DFT results

crystal  space group  theory  formation energy [eV/atom]  lab value
L12 Co3Ti  -  DFT-r2SCAN  -0.16  -
SiC4N4H10  P2_1, #4  DFT-r2SCAN  -0.10  -
Cd2NSr4  I4_1/amd, #141  DFT-r2SCAN  -0.46  -
AgRbSn  I4/mmm, #139  DFT-r2SCAN  -0.19  -
MnRhZn6  P4/mmm, #123  DFT-r2SCAN  -0.24  -
Ir5Ta4  I4/mmm, #139  DFT-r2SCAN  -0.64  -
Cr2O8PbTe  Cmmm, #65  r2SCAN+U  -1.64  -
GeAs2S4  R-3m  HSE06+D3  -0.10  -
Hg2MgSe3  Imm2, #44  r2SCANh  -0.69  -
Ca2F8LaNa  I4/mmm, #139  DFT-r2SCAN  -4.12  -
Ba2CuS3  Immm, #71  DFT-r2SCAN  -1.68  -
Li6Fe2O7  P21212  r2SCAN+U  -1.79  -
Heusler Ni2HfAl  Fm-3m  DFT-r2SCAN  -0.64  formation enthalpy -232.8 kJ/mol (high-temperature direct synthesis calorimetry)
ordered PmMg1.5Hg1.5  R3m, #160  DFT-r2SCAN  -0.46  -
NaInSe2  I-42d  r2SCAN+rVV10  -0.97  -
CuNaSr  P-3m1, #164  DFT-r2SCAN  -0.03  -